With SevenNet-0 (machine-learned potential), we obtain for ZrNbF6 [Fm-3m] a lowest zone-center optical phonon frequency (negative if imaginary) of -36.65 cm⁻¹.

With PET-OMat-S (machine-learned potential), we obtain for TaNbCN [Pmm2, no. 25] (+2.4% biaxial strain in the (010) plane, other dimensions held) a lowest zone-center optical phonon frequency (negative if imaginary) of 152.8 cm⁻¹.

Calculations on ZrGeSiN4 [I2_12_12_1, no. 24] with PET-OMAD-S (machine-learned potential) yield a lowest zone-center optical phonon frequency (negative if imaginary) of 94.52 cm⁻¹.

With CHGNet 0.3.0 (machine-learned potential), we obtain for merenskyite (palladium ditelluride) (+2.4% biaxial strain in the (0001) plane) a lowest zone-center optical phonon frequency (negative if imaginary) of 65.83 cm⁻¹.

With GGA-PBE, we obtain for tetragonal lead titanium oxide (on the lattice of BaTiO3) a lowest zone-center optical phonon frequency (negative if imaginary) of 77.32 cm⁻¹, a one-third of the trace of the high-frequency dielectric tensor of 6.806, a zero-frequency electronic refractive index (directional average) of 2.609 and a Δn (ne − no) of -0.106. In the lab, unstrained PbTiO3 (P4mm) shows an electronic permittivity of 7 (300 K). In the lab, unstrained PbTiO3 (tetragonal, P4mm) shows a refractive index of 2.75 (at 589 nm).

Calculations on CaPb3 [Pm-3m, no. 221] with AM05 yield a lowest zone-center optical phonon frequency (negative if imaginary) of 36.47 cm⁻¹.

With PET-OMat-S (machine-learned potential), we obtain for Hf2Zr3N5 [C2/m] a lowest zone-center optical phonon frequency (negative if imaginary) of 107.0 cm⁻¹.

With LDA+U, we obtain for MgZnO2 [P4/mmm] (+3% biaxial strain in the (001) plane) a lowest zone-center optical phonon frequency (negative if imaginary) of 161.6 cm⁻¹.

Calculations on ScNbSn4 [I422, no. 97] with MACE-MPA-0 (machine-learned potential) yield a lowest zone-center optical phonon frequency (negative if imaginary) of 51.37 cm⁻¹.

Calculations on Nb6TlIn [Pm-3, no. 200] with PET-OMat-S (machine-learned potential) yield a lowest zone-center optical phonon frequency (negative if imaginary) of 45.33 cm⁻¹.

With RPBE, we obtain for alpha-GeTe [R3m] a lowest zone-center optical phonon frequency (negative if imaginary) of 105.2 cm⁻¹.

With MACE-MPA-0 (machine-learned potential), we obtain for AuBSi [P6_3/mmc, no. 194] (remark: doubtful: it relaxed to a cell whose proportions differ from the given one's by over 8%) a lowest zone-center optical phonon frequency (negative if imaginary) of -173.9 cm⁻¹.

With GFN1-xTB (tight binding), we obtain for HgAg6Cl8 [Fm-3m, no. 225] a lowest zone-center optical phonon frequency (negative if imaginary) of 25.52 cm⁻¹.

Calculations on Mn2TlS2 [I4/mmm, no. 139] with GGA-PBEsol yield a lowest zone-center optical phonon frequency (negative if imaginary) of 47.86 cm⁻¹.

With GGA-PBEsol, we obtain for TaRuRhAl [P4mm] a lowest zone-center optical phonon frequency (negative if imaginary) of 128.0 cm⁻¹.

With r²SCAN, we obtain for C15 CaPd2 (at 8 GPa) a lowest zone-center optical phonon frequency (negative if imaginary) of 67.33 cm⁻¹.

Calculations on HfSnSO [P3m1] with GGA-PBEsol yield a lowest zone-center optical phonon frequency (negative if imaginary) of -55.07 cm⁻¹.

Calculations on In2SbBi [P4mm] (at 6 GPa) with vdW-DF2 yield a lowest zone-center optical phonon frequency (negative if imaginary) of 33.31 cm⁻¹.

Calculations on Ba2GaTaO6 [P4/mmm, no. 123] (+2.4% biaxial strain in the (100) plane, other dimensions held) with MACE-MPA-0 (machine-learned potential) yield a lowest zone-center optical phonon frequency (negative if imaginary) of -124.5 cm⁻¹.

Calculations on ordered Ta0.5Nb0.5Bi [Imm2, no. 44] with PET-OMAD-S (machine-learned potential) yield a lowest zone-center optical phonon frequency (negative if imaginary) of 82.19 cm⁻¹.

With PBE+D3(BJ), we obtain for tetragonal bismuthyl bromide [P4/nmm, no. 129] (+0.8% biaxial strain in the (001) plane) a lowest zone-center optical phonon frequency (negative if imaginary) of 59.14 cm⁻¹, a one-third of the trace of the high-frequency dielectric tensor of 6.829, a zero-frequency electronic refractive index (directional average) of 2.613 and a Δn (ne − no) of -0.378. Experimentally, BiOBr (layered BiOBr, P4/nmm) has a refractive index of 2.2 (nanostructure, at 1550 nm, in the basal plane, spectral ellipsometry).

With r²SCAN, we obtain for NaCuS [P4/nmm, no. 129] (+3% biaxial strain in the (001) plane) a lowest zone-center optical phonon frequency (negative if imaginary) of 61.29 cm⁻¹.

Calculations on Fe3PtPdNi [Pmm2, no. 25] with EAM (force field) yield a lowest zone-center optical phonon frequency (negative if imaginary) of 58.23 cm⁻¹.

Calculations on wurtzite gallium(III) arsenide with PBEsol+D3 yield a lowest zone-center optical phonon frequency (negative if imaginary) of 50.18 cm⁻¹.

With GGA-PBEsol, we obtain for monoclinic KO3Cl (+2.25% shear strain between [100] and [010]) a lowest zone-center optical phonon frequency (negative if imaginary) of 51.62 cm⁻¹, a one-third of the trace of the high-frequency dielectric tensor of 2.313 and a zero-frequency electronic refractive index (directional average) of 1.521. As measured, unstrained KO3Cl (monoclinic, P21/m) has a refractive index of 1.409 (at 589 nm, lower of two listed indices).

Calculations on ZrCl4 [P2/c] with PBE+D3(BJ) yield a lowest zone-center optical phonon frequency (negative if imaginary) of 42.57 cm⁻¹, a one-third of the trace of the high-frequency dielectric tensor of 3.372 and a zero-frequency electronic refractive index (directional average) of 1.836.

Calculations on Cu2ClI [R-3m] with GFN1-xTB (tight binding) yield a lowest zone-center optical phonon frequency (negative if imaginary) of 86.95 cm⁻¹.

With GGA-PBEsol, we obtain for ordered Mg0.25Cd0.5Zn0.25Se [Amm2, no. 38] (-3.6% uniaxial strain along [100], other dimensions held) a lowest zone-center optical phonon frequency (negative if imaginary) of 27.54 cm⁻¹.

Calculations on an isolated sheet of PtSSe (-0.8% biaxial strain in its plane) with rev-vdW-DF2 yield a lowest zone-center optical phonon frequency (negative if imaginary) of 203.6 cm⁻¹.

With PET-OMat-S (machine-learned potential), we obtain for PbSn2SSe2 [P-3m1, no. 164] (-3.6% biaxial strain in the (11-20) plane, other dimensions held) a lowest zone-center optical phonon frequency (negative if imaginary) of 50.02 cm⁻¹.

Calculations on zirconium ditelluride [P-3m1, no. 164] with optB88-vdW yield a lowest zone-center optical phonon frequency (negative if imaginary) of 100.0 cm⁻¹.

With MACE-MPA-0 (machine-learned potential), we obtain for Co3Ir2Si10 [C2/m, no. 12] a lowest zone-center optical phonon frequency (negative if imaginary) of 42.38 cm⁻¹.